Calculated properties

δ′-Ti2N (I41/amd); PBEsol; lattice constant a 4.107 Å; lattice constant c 8.774 Å; density 4.926 g/cm³; mean distance to the nearest neighbour 2.030 Å; shortest distance between two atoms 2.030 Å; vs expt.: a = 4.226, c = 8.452 Å (tetragonal ordered, annealed at 800 K); Ti2N (P42/mnm): density 4.91 g/cm³ (X-ray density)
beta-Sn3N4, Ga-for-Sn substitution, 1-in-12 replacement; r2SCAN; lattice constant a 8.819 Å; lattice constant c 3.412 Å; mean distance from the doped site to its 4 nearest neighbours 1.940 Å; change in volume per atom -1.456 %
BiScO3 (R3c), Hf-for-Sc substitution, 1-in-6 replacement; PBEsol; lattice constant a 5.741 Å; lattice constant c 14.28 Å; mean distance from the doped site to its 6 nearest neighbours 2.083 Å; change in volume per atom 0.559 %
Nb2Mo4IrPt (Pm); r2SCAN; lattice constant a 5.040 Å; lattice constant b 5.026 Å; lattice constant c 5.052 Å
CdMgSe2 (R3m); PBEsol; lattice constant a 4.260 Å; lattice constant c 20.76 Å; density 4.500 g/cm³; mean distance to the nearest neighbour 2.589 Å; shortest distance between two atoms 2.572 Å
Sn4As3 (R-3m); PBE; lattice constant a 4.149 Å; lattice constant c 36.81 Å; density 6.352 g/cm³; mean distance to the nearest neighbour 2.833 Å; shortest distance between two atoms 2.787 Å; vs expt.: a = 4.087, c = 36.045 Å (X-ray diffraction)
Al3InCu2 (Fmm2); PBE; lattice constant a 5.037 Å; lattice constant b 8.874 Å; lattice constant c 8.753 Å
rock-salt AgBr, Hg-for-Ag substitution, 1-in-16 replacement; PBEsol; lattice constant a 5.699 Å; mean distance from the doped site to its 6 nearest neighbours 2.989 Å; change in volume per atom 1.381 %
IrGe, (001) surface slab, ~9 Å thick; PBEsol; lattice constant a 3.561 Å; lattice constant b 5.554 Å; mean distance to the nearest neighbour 2.453 Å; height between the outermost atoms 7.959 Å
Sn5GeSi10 (P2); r2SCAN; lattice constant a 5.786 Å; lattice constant b 11.59 Å; lattice constant c 5.820 Å
MgSn2O3 (P21/m); PBE; lattice constant a 6.467 Å; lattice constant b 3.981 Å; lattice constant c 8.884 Å
LuLa5O9 (Cm); PBEsol; lattice constant a 13.72 Å; lattice constant b 3.866 Å; lattice constant c 8.934 Å; β of the conventional cell 102.6 °
W3NbTe8 (Pm); PBE+D3(BJ); lattice constant a 6.364 Å; lattice constant b 3.505 Å; lattice constant c 13.29 Å
SbSI (Pnma), Te substituting for I, 25% Te; PBE+D3(BJ); lattice constant a 8.416 Å; lattice constant b 3.960 Å; lattice constant c 10.09 Å; mean distance from the doped site to its 2 nearest neighbours 2.970 Å; change in volume per atom -2.726 %
AlInMgO4 (R3m); PBEsol; lattice constant a 3.285 Å; lattice constant c 25.17 Å; density 4.873 g/cm³; mean distance to the nearest neighbour 1.944 Å; shortest distance between two atoms 1.858 Å
AlAs, (001) film, about 8 Å thick; PBEsol; lattice constant a 3.716 Å; mean distance to the nearest neighbour 2.575 Å; height between the outermost atoms 5.436 Å
4H-ZnS, Cl-for-S substitution (site 2 of 2), doped with 25% chlorine and biaxially strained by +2.4% in the (0001) plane; PBE; lattice constant a 3.941 Å; lattice constant c 13.37 Å; mean distance from the doped site to its 4 nearest neighbours 2.677 Å; change in volume per atom 7.642 %
A15 SnV3, Pb-for-Sn substitution, with 12.5% lead; PBE; lattice constant a 4.971 Å; mean distance from the doped site to its 12 nearest neighbours 2.814 Å; change in volume per atom 0.484 %
Sn2SiGe7 (Cm); r2SCAN; lattice constant a 13.67 Å; lattice constant b 4.119 Å; lattice constant c 10.10 Å
MoTi2CN2 (P-6m2), S-for-N substitution, 1-in-8 replacement; PBEsol; lattice constant a 2.917 Å; lattice constant c 8.399 Å; mean distance from the doped site to its 6 nearest neighbours 2.307 Å; change in volume per atom 4.037 %
GeSi2C2Sn (P3m1); PBEsol; lattice constant a 3.479 Å; lattice constant c 8.766 Å
MoTaN2 (P-3m1), P-for-N substitution (site 2 of 2), with 12.5% phosphorus; PBE; lattice constant a 5.938 Å; lattice constant c 5.862 Å; mean distance from the doped site to its 6 nearest neighbours 2.364 Å; change in volume per atom 6.642 %
Sn3SiO8 (Cmmm); PBEsol; lattice constant a 6.532 Å; lattice constant b 6.544 Å; lattice constant c 6.177 Å
Mo2STe3 (P3m1), Sb-for-Te substitution (site 2 of 3), 1-in-12 replacement; rev-vdW-DF2; lattice constant a 3.425 Å; lattice constant c 13.60 Å; mean distance from the doped site to its 3 nearest neighbours 2.784 Å; change in volume per atom -0.846 %
IrTiO4 (P2_1/c); PBEsol; lattice constant a 4.883 Å; lattice constant b 4.842 Å; lattice constant c 4.874 Å; density 8.765 g/cm³; mean distance to the nearest neighbour 1.977 Å; β of the conventional cell 91.23 °
AlBP2 (Pm), Si-for-P substitution (site 2 of 6), 1-in-12 replacement; PBE; lattice constant a 6.189 Å; lattice constant b 3.509 Å; lattice constant c 8.917 Å; mean distance from the doped site to its 4 nearest neighbours 2.241 Å; change in volume per atom 0.171 %
Sn2NaAs2 (R-3m); PBE; lattice constant a 4.062 Å; lattice constant c 28.02 Å; density 5.104 g/cm³; mean distance to the nearest neighbour 2.798 Å; shortest distance between two atoms 2.717 Å; vs expt.: a = 4.006, c = 27.581 Å (diffraction)
W2Ta2CN (P2/m); PBEsol; lattice constant a 4.727 Å; lattice constant b 3.056 Å; lattice constant c 5.318 Å
MgPbSe2 (R-3m); r2SCAN; lattice constant a 4.097 Å; lattice constant c 20.56 Å
InSc2GaN4 (I-4m2); PBE; lattice constant a 4.571 Å; lattice constant c 8.846 Å; density 5.939 g/cm³; mean distance to the nearest neighbour 2.182 Å; mean distance from In to its 6 nearest neighbours 2.279 Å
orthorhombic Cr3C2, P-for-C substitution (7-fold site), with 12.5% phosphorus; PBE; lattice constant a 5.679 Å; lattice constant b 2.778 Å; lattice constant c 11.61 Å; mean distance from the doped site to its 7 nearest neighbours 2.277 Å; change in volume per atom 4.573 %
Ga3InSb4 (P-4m2); r2SCAN; lattice constant a 4.411 Å; lattice constant c 12.49 Å